SrB2S4 (P21/c): theory against experiment

### Volume
| source | value | notes |
|---|---|---|
| DFT (r2SCAN) | 19 Å³/atom | calculated |
| r²SCAN+rVV10 | 18.66 Å³/atom | calculated |
| hybrid DFT (HSE06) | 19.03 Å³/atom | calculated |
| expt. | 18.67 Å³/atom | diffraction |